Computed values

Crystal; Symmetry; System; lab value; Theory; Remark; Result
Sr2ScRuO6; R-3; neutral Li interstitial, 30-atom cell; -; DFT-HSE06; "not the ground state; doubtful"; computed widest gap in the density of states around EF 0.867 eV
Zn₂Hg₂OF₆; Fd3̄m, #227; neutral oxygen vacancy, 44 atoms per supercell; -; DD-RSH-CAM; -; "computed widest gap in the density of states around EF 4.326 eV; computed electronic gap between occupied and empty levels 4.326 eV"
SnZn₂GeP₄; I4̄, #82; copper at the zinc position (site 2 of 2), x_Cu = 25%; -; DFT (LDA); -; "computed widest gap in the density of states around EF 0.755 eV; computed electronic gap between occupied and empty levels 0.000 eV"
Zn₃Cd₂Mg₃Se₈; Pm, #6; mercury at the zinc position (site 2 of 3), substitution level 1/6; -; r2SCAN+D3(BJ)-ATM; -; "computed widest gap in the density of states around EF 1.639 eV; computed electronic gap between occupied and empty levels 1.639 eV"
MnK₄Br₆; R3̄c, #167; -; -; PBE0; -; "computed widest gap in the density of states around EF 5.161 eV; computed electronic gap between occupied and empty levels 5.161 eV; largest single-site spin moment (m_max) 4.576 Bohr magnetons"
BaLiBO₃; P2₁/c, #14; lead at the lithium position, substitution level 1/4; -; DFT-HSE06; -; "computed widest gap in the density of states around EF 2.682 eV; computed electronic gap between occupied and empty levels 1.554 eV; net spin magnetisation per cell 1 Bohr magnetons; largest single-site spin moment (m_max) 0.144 Bohr magnetons"
Cd₂Ba₂Sb₃; C2/m, #12; zinc at the cadmium position (site 1 of 2), substitution level 1/8; -; HSE12; -; "computed widest gap in the density of states around EF 0.634 eV; computed electronic gap between occupied and empty levels 0.634 eV"
ZnCd₂MgSe₄; Pm, #6; neutral zinc vacancy, 32 atoms per supercell; -; DFT-r2SCAN; -; "computed widest gap in the density of states around EF 1.785 eV; computed electronic gap between occupied and empty levels 0.000 eV"
GaInP₂; P3m1, #156; -; GaInP2 (phase not stated): band gap 1.83 eV (p-type); PBE0; -; "computed widest gap in the density of states around EF 2.355 eV; computed electronic gap between occupied and empty levels 2.355 eV"
B₈PAs₆Sb; Cm, #8; -; -; DFT-HSE06; -; "computed widest gap in the density of states around EF 1.539 eV; computed electronic gap between occupied and empty levels 1.539 eV"
AlIn₂ScN₄; R3̄m, #166; neutral nitrogen vacancy (next to 3 In and 3 Sc), 32 atoms per supercell; -; RS-DDH; -; "computed widest gap in the density of states around EF 1.503 eV; computed electronic gap between occupied and empty levels 0.000 eV"
ZnCaBaS₃; Cmcm, #63; gallium at the zinc position, substitution level 1/6; -; DFT-PBEsol; -; "computed widest gap in the density of states around EF 1.669 eV; computed electronic gap between occupied and empty levels 0.000 eV"
tetragonal strontium titanium oxide; I4/mcm, #140; scandium at the strontium position, substitution level 1/8; undoped SrTiO3 (perovskite, I4/mcm): band gap 3.22 eV (single crystal, 8 K, photoluminescence); DFT-HSE06; -; "computed widest gap in the density of states around EF 3.716 eV; computed electronic gap between occupied and empty levels 0.000 eV"
ScAuSnS2Se; Cmcm; -; -; revM06; -; "computed widest gap in the density of states around EF 2.681 eV; computed electronic gap between occupied and empty levels 2.681 eV"
PbNaCsF₆; P312, #149; -; -; DFT-HSE06; -; "computed widest gap in the density of states around EF 5.910 eV; computed electronic gap between occupied and empty levels 5.910 eV"
InSc₃N₄; Cmmm, #65; zirconium at the scandium position (site 3 of 3), substitution level 1/12; -; r2SCAN-L; -; "computed widest gap in the density of states around EF 0.873 eV; computed electronic gap between occupied and empty levels 0.000 eV"